PBE+U gives BiSbCrO₅ (P1̄) a largest atomic spin magnetic moment of 2.920 μ_B. Experiment gives Cu2FeSiS4 (Pmn21) an ordered moment of 2.9 μB (for Fe, give or take 0.1, at 2 K, by neutron diffraction, on a powder). PBEsol+U gives wurtz-stannite Cu₂FeSiS₄ (up-up-down-down spin configuration) a largest atomic spin magnetic moment of 3.301 μ_B. HSE12s gives NiRe2O8 (P-3) (spins parallel) a largest atomic spin magnetic moment of 1.793 μ_B. r2SCAN+D3(BJ) gives V₂ReS₃Se₃ (Cm) a largest atomic spin magnetic moment of 0.713 μ_B, a DOS within ~0.2 eV of E_F of 0.112 states/eV per atom and a spin polarization ratio near the Fermi energy of -75.47 %. HSE06 gives Na2MnSnSe4 (I-4) (+1.2% uniaxial strain along [001]) a largest atomic spin magnetic moment of 4.412 μ_B. EV93 gives Rb₂NiF₄ (I4/mmm) (moments aligned in the same direction) a largest atomic spin magnetic moment of 1.738 μ_B. HSE06 predicts that Sc2NiGaO6 (R3) has a largest atomic spin magnetic moment of 1.215 μ_B. LDA+U gives CuS₂O₇ (P1̄) (pressurized to 9 GPa) a largest atomic spin magnetic moment of 0.721 μ_B.